DFT results

1. Mn2ZnTe3 [P-3m1], neutral Zn vacancy, 24-atom cell: GGA-PBEsol density of states within about 0.4 eV of the Fermi level 0.585 states/eV per atom, spin polarisation near the Fermi level -9.51 %, net spin moment of the cell 32.2 μB, largest spin moment on one atom 3.783 μB
2. rhombohedral Al1 Cu1 Hf1 O6 Ti1 [R3]: GGA-PBE energy of formation -2.6 eV/atom
3. trigonal ordered Mg0.25Zn0.75O [P3m1], Mn at the Zn position (Mn(Zn)) (site 3 of 3), on 1 of 12 sublattice sites: r²SCAN calculated widest gap near the Fermi level 0.459 eV, calculated gap between filled and empty levels 0.459 eV; vs measured: Mg0.25Zn0.75O (alloy, P63mc): band gap 3.83 eV (film, optical absorption)
4. beta-InGaO3: r²SCAN calculated widest gap near the Fermi level 2.345 eV, calculated gap between filled and empty levels 2.345 eV; vs measured: band gap 3.3 eV (β-Ga2O3 type, approximate)
5. monoclinic Ag2 Ce1 Se4 Y1(100) surface [C2/m], 18.5-Å-thick slab: GGA-PBEsol largest spin moment on one atom 0.937 μB
6. NiAs-type MgTe(10-10) surface [P6_3/mmc], 7.3-Å-thick slab: DFT-LDA calculated band gap 1.5 eV; vs measured: bulk MgTe (phase not stated): band gap 3.5 eV (approximate)
7. rhombohedral Ag1 Br2 Cu1 [R3m]: GGA-PBE (remark: without LO-TO splitting) top optical phonon 156 cm-1
8. orthorhombic Cd3 S1 Se2(100) surface [Imm2], 4.3-Å-thick slab: r²SCAN surface energy 0.3 J/m2
9. Ca4SiGe7 [R3m]: AM05 (remark: doubtful: it includes the strain energy of another functional's geometry) energy of mixing from CaSi2 and CaGe2 in the R-3m structure 4.364 meV/atom
10. rutile TiO2(001) surface, 7.4-Å-thick slab: HSE electron affinity 3.5 eV; vs measured: TiO2 (rutile, P42/mnm): electron affinity 3.9 eV (approximate)
11. fcc Ag(001) surface, 8.0-Å-thick slab: SCC-DFTB (tight binding) surface energy 1.2 J/m2; vs measured: Ag (Fm-3m): mean surface energy 1.14 J/m²
12. 2H-MoSSe [P63mc], neutral Mo-on-S antisite, 24-atom cell, from the pure elements: PET-OMat-S (machine-learned potential) (remark: doubtful: it includes the strain energy of another functional's geometry) defect formation energy 4.9 eV